Computed values

AgIn₄AlSe₈ in P4̄2m, #111 was studied in r2SCAN (remark: without LO-TO splitting), where its top optical phonon equals 359 cm⁻¹.
GaInAsSb in P3m1 was studied in PET-MAD-S 1.6 (machine-learned potential) (remark: without LO-TO splitting), where its top optical phonon equals 261 cm⁻¹.
trigonal Se (ε = +1.5% along [11̄00], all other strain components zero) was studied in optB88-vdW (remark: doubtful: it relaxed to a cell whose proportions differ from the given one's by over 8%; without LO-TO splitting), where its top optical phonon equals 200 cm⁻¹. When unstrained Se (trigonal, P3121) is measured, the highest zone-centre phonon is 237 cm⁻¹ (A1 mode, Raman scattering).
Within HSE06, BeCdSi₂As₄ in I4̄, #82 (-1.5% uniaxial strain parallel to [001]) (remark: without LO-TO splitting) is found to have a top optical phonon of 481 cm⁻¹.
Within PBEsol, VFeF₆ in R3̄, #148 (-1% (0001) biaxial strain) (remark: without LO-TO splitting) is found to have a top optical phonon of 559 cm⁻¹.
Within HSE06, Zr₂N₂Se in P6₃/mmc, #194 (P = 12 GPa) (remark: without LO-TO splitting) is found to have a top optical phonon of 691 cm⁻¹.
Within PBEsol, SrMgO₂ in P4/nmm, #129 (remark: without LO-TO splitting) is found to have a top optical phonon of 624 cm⁻¹.
Zr₅Zn in P6̄2m, #189 was studied in r2SCAN (remark: without LO-TO splitting), where its top optical phonon equals 198 cm⁻¹.
Within r2SCAN, InGa₄P₃Sb₂ in R3m, #160 (remark: without LO-TO splitting) is found to have a top optical phonon of 360 cm⁻¹.
LaBr₂ in R3m, #160 (+2.4% (0001) biaxial strain) was studied in HSE06+D3(BJ) (remark: without LO-TO splitting), where its top optical phonon equals 183 cm⁻¹.
Ru₄Al₃In₉ in P1, #1 (+1.2% (001) biaxial strain) was studied in PBEsol (remark: without LO-TO splitting), where its top optical phonon equals 346 cm⁻¹.
SnZn₄Se₅ in Imm2, #44 (biaxially strained by +1% in the (001) plane, cell otherwise fixed) was studied in r2SCAN (remark: without LO-TO splitting), where its top optical phonon equals 217 cm⁻¹.
h-BN in P6₃/mmc, #194 (+0.75% uniaxial strain parallel to [11̄00]) was studied in GFN1-xTB (tight binding) (remark: without LO-TO splitting), where its top optical phonon equals 1244 cm⁻¹. Experiment gives unstrained BN (hexagonal, AA' stacking, P63/mmc) a highest zone-centre phonon of 1366 cm⁻¹ (Raman spectroscopy).
Sc₂Ti₄C₃ in C2/m, #12 (at the lattice parameters of Zr₄Sc₂C₃) was studied in HSE06 (remark: without LO-TO splitting), where its top optical phonon equals 540 cm⁻¹.
Within PBEsol, alpha-B (P = 2.5 GPa) (remark: without LO-TO splitting) is found to have a top optical phonon of 1197 cm⁻¹.
Cs₃O₄F in I4/mmm, #139 (at the lattice parameters of Rb₃O₄F) was studied in PBEsol (remark: without LO-TO splitting), where its top optical phonon equals 1203 cm⁻¹.
Within SevenNet-0 (machine-learned potential), Co₂Ga₂Ge in P3̄m1, #164 (remark: without LO-TO splitting) is found to have a top optical phonon of 238 cm⁻¹.
AlIn₃P₄ in Pm3̄m, #221 was studied in PBEsol (remark: without LO-TO splitting), where its top optical phonon equals 286 cm⁻¹.
YRhC₂ in Amm2, #38 (-1% uniaxial strain parallel to [010]) was studied in PET-MAD-S 1.6 (machine-learned potential) (remark: without LO-TO splitting), where its top optical phonon equals 1434 cm⁻¹.
MgCdTeS in Pm (+1.8% shear strain between [001] and [010]) was studied in r2SCAN (remark: without LO-TO splitting), where its top optical phonon equals 334 cm⁻¹.
TaNb₂N₃ in Imm2, #44 was studied in PBEsol (remark: without LO-TO splitting), where its top optical phonon equals 594 cm⁻¹.
Within PET-OMAD-S (machine-learned potential), WCuAl2 in P4/mmm (remark: without LO-TO splitting) is found to have a top optical phonon of 369 cm⁻¹.
Within MACE-MPA-0 (machine-learned potential), Sr₂Cd₂SiGe in P4mm, #99 (remark: without LO-TO splitting) is found to have a top optical phonon of 202 cm⁻¹.
LaTiAs in P4/nmm was studied in PBEsol (remark: without LO-TO splitting), where its top optical phonon equals 295 cm⁻¹.
Within PBEsol, Co₂NiSn₄ in R3̄m, #166 (at the lattice parameters of Co₂AgSn₄) (remark: without LO-TO splitting) is found to have a top optical phonon of 192 cm⁻¹.
Within PBEsol, MoIr in P4/mmm, #123 (remark: without LO-TO splitting) is found to have a top optical phonon of 171 cm⁻¹.
Within HSE06, YCuSn in P6₃mc, #186 (at the lattice parameters of ZrCuSn) (remark: without LO-TO splitting) is found to have a top optical phonon of 246 cm⁻¹.
Pt₂AuAl in P4/mmm, #123 (at the lattice parameters of Pt₂CuAl) was studied in r2SCAN (remark: without LO-TO splitting), where its top optical phonon equals 261 cm⁻¹.
BeTe in F-43m (-1.5% uniaxial strain along [110]) was studied in r2SCAN (remark: without LO-TO splitting), where its top optical phonon equals 467 cm⁻¹. When BeTe (F-43m) is measured, the highest zone-centre phonon is 461 cm⁻¹ (film, Raman scattering).
orthorhombic BeSiN2 in Pna21 (at 10 GPa) was studied in PBEsol (remark: without LO-TO splitting), where its top optical phonon equals 963 cm⁻¹.
Mg₄As₂O in I4/mmm, #139 was studied in PBEsol (remark: without LO-TO splitting), where its top optical phonon equals 513 cm⁻¹.
WRu2Zn in Fm-3m was studied in HSE06 (remark: without LO-TO splitting), where its top optical phonon equals 260 cm⁻¹.